Calculated properties

| formula | symmetry | case | experiment | method | remark | V/N [A^3/atom] |
|---|---|---|---|---|---|---|
| In4Te2SeS | P3m1 | +0.5% uniaxial strain along [11-20] | - | PBE+D3(BJ) | - | 31.2 |
| CoNi$_{3}$Si$_{8}$ | Cmmm | - | - | PET-OMat-S (machine-learned potential) | - | 13.1 |
| NdCd | Pm-3m | -1% biaxial strain in the (110) plane | - | SevenNet-l3i5 (machine-learned potential) | - | 28.6 |
| PbSrSn$_{2}$O$_{6}$ | P4/mmm | - | - | PBE | - | 14.0 |
| PdNi$_{3}$GeSi$_{3}$ | Pm | biaxially strained by -1.5% in the (100) plane | - | PBEsol | - | 12.7 |
| Al$_{2}$NP | P3m1 | biaxially strained by -1% in the (0001) plane | - | LDA | - | 14.4 |
| TiAl$_{3}$ | P4/mmm | - | - | RPBE+SOC | - | 16.8 |
| AgCrF3 | I4/mcm | no spin | - | LDA | - | 11.4 |
| CsCl-type CsAu | Pm$\bar{3}$m | - | volume 38.71 Å³/atom (diffraction) | r2SCAN | - | 39.3 |
| α-GeTe | R3m | - | GeTe (Fm-3m): volume 27.16 Å³/atom (diffraction) | PW91 | - | 28.2 |
| MgZnO$_{2}$ | P3m1 | - | - | revPBE | - | 12.7 |
| AuMn | Pm$\bar{3}$m | - | - | PBE | not the ground state | 16.7 |
| LiInTe$_{2}$ | R3m | - | - | rev-vdW-DF2 | - | 33.3 |
| SbAl$_{3}$N$_{2}$P$_{2}$ | Pm | at 20 gigapascals | - | PBE | - | 12.9 |
| LuRu$_{3}$C | Pm$\bar{3}$m | biaxially strained by -2.4% in the (110) plane | - | SevenNet-0 (machine-learned potential) | - | 13.9 |
| Hg2SeTe | R-3m | - | - | PET-OMat-S (machine-learned potential) | - | 26.8 |
| CdIn$_{2}$SnO$_{6}$ | P$\bar{6}$m2 | - | - | PBE | - | 14.4 |
| Ba$_{2}$NbSnO$_{6}$ | P4/mmm | - | - | r2SCAN | - | 14.1 |
| löllingite-type RuAs$_{2}$ | - | - | volume 16.61 Å³/atom (diffraction) | r2SCAN | - | 16.9 |
| La4Ni3B6 | R-3m | - | - | PBE | - | 15.0 |
| CrOsO$_{6}$ | P4/mbm | biaxially strained by +1% in the (001) plane | - | PBEsol | - | 12.1 |
| MnFe$_{2}$Ni$_{9}$ | Cmmm | at 6 gigapascals | - | MACE-MPA-0 (machine-learned potential) | - | 10.9 |
| TiSi$_{4}$C$_{5}$ | R3m | - | - | GFN1-xTB (tight binding) | - | 11.3 |
| Fe$_{13}$Sn$_{3}$ | Pm$\bar{3}$m | at 10 gigapascals | - | MACE-MPA-0 (machine-learned potential) | - | 12.6 |
| HfZrN2 | P4/mmm | - | - | PBEsol | - | 11.6 |
| GeSnO$_{4}$ | P2$_{1}$/c | biaxially strained by +1.6% in the (001) plane | - | r2SCAN | - | 10.8 |
| MnPt$_{5}$Ni$_{6}$ | P4/mmm | biaxially strained by +1% in the (001) plane | - | PBEsol | - | 12.7 |
| InAlN$_{2}$ | P3m1 | under uniaxial strain of +0.75% in the [0001] direction | - | r2SCAN | - | 13.0 |
| MgZn$_{4}$O$_{5}$ | Cm | biaxially strained by +1% in the (100) plane | - | PBEsol | - | 11.9 |
| LaAgSb2 | P4/nmm | -1.2% biaxial strain in the (100) plane | - | PET-OMAD-S (machine-learned potential) | - | 25.1 |
| Co$_{4}$GeSi$_{3}$ | R3 | at 4 gigapascals | - | r2SCAN | - | 10.7 |
| GaS | P$\bar{6}$m2 | - | GaS (P63/mmc): volume 21.57 Å³/atom (diffraction) | SevenNet-0+D3(BJ) (machine-learned potential) | - | 21.4 |